Computed values

SiGeN2O (space group Cc, No. 9) (-2% axial strain in the [100] direction) was studied in PBE, where its volume equals 13 Å³ per atom.
ScBiAl2O6 (space group R3) (+3% biaxial strain in the (0001) plane) was studied in PBE, where its volume equals 11 Å³ per atom.
Na2Mn2Ag3O6 (space group P-31m) was studied in PBE+U, where its volume equals 13 Å³ per atom.
Au2CuSn (space group C2/m) (at 0.5 GPa) was studied in PBEsol, where its volume equals 17 Å³ per atom.
Within LDA, YLuAl2O6 (space group P-3m1, No. 164) is found to have a volume of 11 Å³ per atom.
Within PBEsol, ZnSc2Se2Te2 (space group C2) is found to have a volume of 30 Å³ per atom.
Within Tersoff (force field), GeSi11 (space group Pmm2, No. 25) is found to have a volume of 20 Å³ per atom.
Within SevenNet-l3i5 (machine-learned potential), Fe2NiPtB4 (space group Pm) (-3% biaxial strain in the (001) plane) is found to have a volume of 9 Å³ per atom.
When InI (Cmcm) is measured, the volume is 37.20 Å³/atom (diffraction). Within r2SCAN, InI (space group Cmcm, No. 63) is found to have a volume of 38 Å³ per atom.
Cd3SSe2 (space group R3) (+3% biaxial strain in the (0001) plane) was studied in Stillinger-Weber (force field), where its volume equals 28 Å³ per atom.
ordered Sc0.6Al0.2Ga0.2N (space group Imm2, No. 44) (+2.25% (010) biaxial strain) was studied in PBE, where its volume equals 11 Å³ per atom.
CaRh2 (space group Fd-3m) was studied in PBE, where its volume equals 18 Å³ per atom.
ordered In0.25Ga0.75As0.5Sb0.5 (space group Pm, No. 6) was studied in SevenNet-0 (machine-learned potential), where its volume equals 28 Å³ per atom.
NbMo7N8 (space group P3m1, No. 156) (-3% axial strain in the [0001] direction) was studied in PBE, where its volume equals 10 Å³ per atom.
TiWO5 (space group Pmn2_1, No. 31) (-1% (001) biaxial strain) was studied in PET-OMAD-S (machine-learned potential), where its volume equals 13 Å³ per atom.
Within LDA, MgBi (space group P-6m2) is found to have a volume of 27 Å³ per atom.
Within LDA, Al3Sb2As (space group P3m1, No. 156) is found to have a volume of 26 Å³ per atom.
Within PBE, TiTaRuAl (space group Pmmm, No. 47) (remark: doubtful: it relaxed to a cell whose proportions differ from the given one's by over 8%) is found to have a volume of 16 Å³ per atom.
Experimentally, PtFe (P4/mmm) at ambient pressure has a volume of 13.80 Å³/atom (diffraction). Within SCAN, PtFe (space group Pm-3m, No. 221) (under 7.5 GPa) is found to have a volume of 13 Å³ per atom.
LaSr4 (space group R-3m) was studied in r2SCAN, where its volume equals 52 Å³ per atom.
Within WC, ordered Hf0.5Ti0.5WMo (space group Imm2, No. 44) is found to have a volume of 17 Å³ per atom.
Within PBE+D3(BJ), ReSSe (space group P6_3mc, No. 186) is found to have a volume of 18 Å³ per atom.
Within PBE, SnZn3Te4 (space group P4/mmm) is found to have a volume of 26 Å³ per atom.
L11 NiCu was studied in PBEsol, where its volume equals 11 Å³ per atom.